Calculated properties

Q: What does DFT-r2SCAN give for LiCu3TiS4 in P-43m, cubic?
A: The volume is 18.3 Å^3/atom.

When AgI (P63mc) is measured, the C33 is 35.4 GPa (β, single crystal, 298 K, constant electric field), the C44 is 3.73 GPa (295 K) and the C66 is 3.99 GPa (wurtzite, 298 K).
Task: estimate the vdW-DF2 result for beta-AgI in P63mc, hexagonal.
Answer: c33 32.5 GPa, c44 3.2 GPa and c66 3.6 GPa